DFT results

| crystal | symmetry | method | remark | volume [Å³ per atom] | observed |
|---|---|---|---|---|---|
| MgAg2 | Fd-3m | PET-OMat-S (machine-learned potential) | - | 19.9 | - |
| rock salt zirconium(III) nitride | - | PBEsol | - | 11.8 | volume = 11.99 Å³/atom (diffraction) |
| Mg3BeO4 | Cm | PBE | - | 10.8 | - |
| tetragonal perovskite barium metatitanate | - | PBEsol+U | doubtful | 12.8 | volume = 12.81 Å³/atom (298 K, diffraction) |
| YAl2N3 | P-3m1 | SevenNet-l3i5 (machine-learned potential) | - | 10.4 | - |
| ordered In0.4Al0.6Sb | R3m | PET-OMat-S (machine-learned potential) | - | 32.6 | - |
| ferroelectric lithium metaniobate | R3c | WC | - | 10.6 | volume = 10.55 Å³/atom (diffraction) |
| Hf2In2O7 | C2/m | PBEsol | - | 14.9 | - |
| La4N2S3 | Pnnm | r2SCAN+D3(BJ) | - | 23.3 | - |
| lead(IV) fluoride (PbF4) | I4/mmm | r2SCAN+D3(BJ) | - | 14.3 | volume = 14.48 Å³/atom (diffraction) |
| Ag2PAs2Br | Pmn21 | PET-OMat-S (machine-learned potential) | - | 25.9 | - |
| Sn2Ta2S6TeSe | P3m1 | rVV10 | - | 23.4 | - |